First-principles data

α-WB [I41/amd] by SCAN -> isotropic shear modulus 206 GPa, isotropic Young's modulus 522 GPa, isotropic Poisson's ratio 0.263, elastic constant C11 597 GPa, elastic constant C12 252 GPa, elastic constant C13 249 GPa [measured: WB (β, orthorhombic Bf CrB-type, Cmcm): Young's modulus = 608 GPa]
Ba5Ta4O15 [P-3m1], on the r2SCAN structure by G0W0@HSE06 -> calculated band gap 5.37 eV [measured: optical gap = 4.06 eV (undoped)]
BaB6 [Pm-3m] by r²SCAN0 -> lattice constant a 4.257 Å [measured: a = 4.29 Å (CaB6 type)]
dipotassium tetraborate [P1̄, no. 2] by revPBE+D3 -> volume 12.2 Å³ per atom [measured: volume = 11.92 Å³/atom (diffraction)]
BaYb₂CuO₅ [Pnma, no. 62] by HSE06 hybrid DFT -> calculated band gap 3.19 eV
Na3MoO4Cl [P4/nmm] by HSE06 hybrid DFT -> calculated least direct gap 6.07 eV
barium manganese arsenide [I4/mmm, no. 139], using the r²SCAN-relaxed structure by HISS -> calculated least direct gap 1.59 eV
Heusler Ni2MnSn [Fm-3m] by r2SCAN meta-GGA -> volume 13.6 Å³ per atom [measured: volume = 13.85 Å³/atom (diffraction)]
platinum(IV) selenide [P3̄m1, no. 164], using the r²SCAN-relaxed structure by CAM-B3LYP -> calculated band gap 3.13 eV [measured: PtSe2 (1T, P-3m1): band gap = 0.62 eV (film, bilayer, scanning tunneling spectroscopy)]
BaSn₂S₅ [Pccn, no. 56] by r²SCAN+D3 -> lattice constant a 6.670 Å, lattice constant b 10.690 Å, lattice constant c 11.367 Å [measured: a = 6.674, b = 10.607, c = 11.394 Å (293 K, diffraction, on the paper's own axes)]
zircon-type erbium vanadate by B3LYP -> bulk modulus 139 GPa [measured: bulk modulus = 134 GPa (single crystal, single-crystal XRD in helium)]
A15 Nb3Al [Pm-3n] by HSE06+D3 -> net moment 0.00 μB per atom
KCu₄AsS₄ [P2₁, no. 4] by B3LYP (remark: it relaxed far from the starting structure) -> calculated band gap 2.95 eV
alpha-molybdic anhydride [Pnma, no. 62] by HSE06 hybrid DFT (remark: it relaxed far from the starting structure; the highest polar mode's) -> TO phonon at Γ 1103 cm⁻¹
ThCr2Si2-type LaPd₂As₂ by AM05 -> volume 18.9 Å³ per atom
Fe₂Ge₃ [P4̄c2, no. 116] by r²SCAN+rVV10 -> spin moment of Fe 1.81 μB
RTP (RTP) by vdW-DF-cx -> lattice constant a 12.975 Å, lattice constant b 6.522 Å, lattice constant c 10.551 Å [measured: a = 12.963, b = 6.503, c = 10.562 Å (293 K, diffraction, on the paper's own axes)]
spinel cadmium iron oxide [Fd3̄m, no. 227] by PBE0 -> volume 11.8 Å³ per atom
rocksalt potassium fluoride by revTPSS -> longitudinal speed of sound 4.54 km/s, transverse speed of sound 2.60 km/s, Debye temperature 317 K [measured: longitudinal speed of sound = 4.64 km/s (at 298 K), transverse speed of sound = 2.571 km/s (rock salt, 295 K, Hill average of single-crystal constants, ultrasonic pulse), Debye temperature = 336 K (from elastic constants at 4.2 K)]
Ru2MnGe [Fm-3m] by optB88-vdW -> volume 13.5 Å³ per atom
Y₂Fe₁₄B [P4₂/mnm, no. 136] by r²SCAN+D4 -> longitudinal speed of sound 6.06 km/s, transverse speed of sound 3.39 km/s, Debye temperature 473 K [measured: Debye temperature = 429 K (298 K)]
LaFe4Sb12 [Im-3] by RPBE -> longitudinal speed of sound 4.48 km/s, transverse speed of sound 2.67 km/s, Debye temperature 306 K [measured: longitudinal speed of sound = 4.6 km/s (skutterudite, 298 K, 99% dense), transverse speed of sound = 2.71 km/s (skutterudite, 298 K, 99% dense), Debye temperature = 314 K (polycrystal, calorimetric, relaxation calorimetry)]
zincblende mercury(II) telluride by HSE06, corrected for spin-orbit coupling -> energy of formation -0.30 eV per atom [measured: formation enthalpy = -33.9 kJ/mol, or -0.176 eV/atom (298 K)]
CdCl2-type nickelous iodide by DFT-LDA -> volume 25.1 Å³ per atom